| Crystal | Symmetry | System | Method | Remark | Computed electronic band gap [eV] | experiment |
|---|---|---|---|---|---|---|
| C6H5NO3 | P21/m | P = 4 GPa | LDA | - | 2.35 | - |
| SrAsH | R3m | under biaxial strain of -1.5% in the (0001) plane | PBEsol | - | 0.35 | - |
| Cd6Zn2Se5Te3 | P3m1 | - | r2SCAN | - | 0.48 | - |
| CaAgTeF | P4/nmm | - | DD-r²SCANH | - | 2.56 | - |
| WTa6 | I4/mmm | - | TM | - | 0.00 | - |
| C2N4O4Te3 | C2/c | - | TM | - | 0.81 | - |
| Pd5AuSn3 | P63/mcm | P = 7.5 GPa | HSE06 | - | 0.00 | - |
| VPtSe2Te2 | P-3m1 | - | HSE06 | - | 0.00 | - |
| wolframite-type InVO4 | P2/c | -1% biaxial strain in the (100) plane | HSE06 | - | 3.09 | - |
| post-perovskite MgGeO3 | - | P = 4 GPa | HSE06 | - | 5.03 | MgGeO3 (Pbca) at ambient pressure: optical gap 5.68 eV (polycrystal, 295 K, diffuse reflectance) |
| Z-phase TaCrN | P4/nmm | - | HSE12 | - | 0.00 | - |
| N | P21 | at 3 GPa | HSE06+D3 | - | 8.76 | N2 (Pa-3): optical gap 8.5 eV (film, 6 K, VUV absorption) |
| RbCdCO3H | P-6m2 | - | r²SCAN+D3(BJ) | - | 1.60 | - |
| BaFe4O7 | P63/m | - | HSE12 | not the ground state | 3.31 | - |
| Sn | Cmcm | under biaxial strain of +1.5% in the (001) plane | r2SCAN | doubtful: the gap is so narrow that the bands may be crossed or inverted | 0.14 | unstrained Sn (α): band gap 0.0 eV (0 K, direct) |
| MgSc2GeO6 | R3 | - | DSH | - | 7.41 | - |